Within MEAM (force field), Mn2Fe3Co2 (Cm) is found to have a cell volume per atom of 12 A^3/atom.
Within PET-OMat-S (machine-learned potential), HfCo6Sn (P4/mmm) is found to have a cell volume per atom of 13 A^3/atom.
silane (I-43m) (-1.6% biaxial strain parallel to (111)) was studied in HSE06+D3 (remark: doubtful: two programs disagree under rVV10), where its cell volume per atom equals 14 A^3/atom.
rock-salt mercuric oxide (Fm-3m) (under 12 GPa pressure) was studied in r2SCAN meta-GGA, where its cell volume per atom equals 13 A^3/atom. Experimentally, HgO (Imm2) at ambient pressure has a volume of 16.13 Å³/atom (diffraction).
Within r2SCAN meta-GGA, RaCaScBiO6 (F-43m) is found to have a cell volume per atom of 15 A^3/atom.
Within PET-OMAD-S (machine-learned potential), InAl4N5 (Imm2) is found to have a cell volume per atom of 11 A^3/atom.
Within r²SCAN+rVV10, PbSnTe2 (Amm2) is found to have a cell volume per atom of 33 A^3/atom.
AlGaV2O8 (Cm) was studied in MACE-MPA-0 (machine-learned potential), where its cell volume per atom equals 12 A^3/atom.
K2MnS2 (Ibam) (-1.5% [100] uniaxial strain) was studied in r2SCAN meta-GGA, where its cell volume per atom equals 27 A^3/atom. Experimentally, unstrained K2MnS2 (Ibam) has a volume of 27.06 Å³/atom (diffraction).
Pd6HfGe4 (P-6m2) was studied in PET-OMat-S (machine-learned potential), where its cell volume per atom equals 16 A^3/atom.
In5N2Sb3 (Imm2) (+0.8% [010] uniaxial strain) was studied in DFT (PBEsol), where its cell volume per atom equals 23 A^3/atom.
Sb4S3 (R-3m) (+1% biaxial strain in the (0001) plane) was studied in rev-vdW-DF2, where its cell volume per atom equals 26 A^3/atom.
ThSi2-type YSi2 (I41/amd) was studied in TM, where its cell volume per atom equals 19 A^3/atom. When YSi2 (P6/mmm) is measured, the volume is 17.53 Å³/atom (diffraction).
Sr2Bi2O2S3 (C2/m) was studied in MACE-MPA-0 (machine-learned potential), where its cell volume per atom equals 24 A^3/atom.
Within DFT (PBEsol), Ta2N2SO (P-1) is found to have a cell volume per atom of 12 A^3/atom.
Co5PtPdNi3 (Amm2) was studied in PET-OMat-S (machine-learned potential), where its cell volume per atom equals 12 A^3/atom.
TaTiAl10 (R-3) (-1% biaxial strain parallel to (11-20)) was studied in DFT (PBEsol), where its cell volume per atom equals 16 A^3/atom.
Within HSE06 hybrid DFT, USSe (Pnma) is found to have a cell volume per atom of 22 A^3/atom.
Within DFT-LDA, BaRhIrSi2 (I-4m2) is found to have a cell volume per atom of 19 A^3/atom.
DyAuPd4 (F-43m) was studied in DFT (PBEsol), where its cell volume per atom equals 17 A^3/atom.
Within MACE-MPA-0+D3(BJ) (machine-learned potential), SrBi2O6 (P-31m) (+2% uniaxial strain along [11-20]) is found to have a cell volume per atom of 16 A^3/atom. Experimentally, unstrained SrBi2O6 (P-31m) has a volume of 15.77 Å³/atom (diffraction).
C4H3BrN2 (P2_1/c) (under 3 GPa pressure) was studied in r²SCAN+D3(BJ), where its cell volume per atom equals 10 A^3/atom. Experimentally, C4H3BrN2 (P21/c) at ambient pressure has a volume of 12.61 Å³/atom (193 K, diffraction).
CoPdAuAgSn4 (Cm) was studied in DFT (PBEsol), where its cell volume per atom equals 20 A^3/atom.
Within rVV10, CS2 (Cmce) (+4.5% biaxial strain in the (010) plane) is found to have a cell volume per atom of 26 A^3/atom.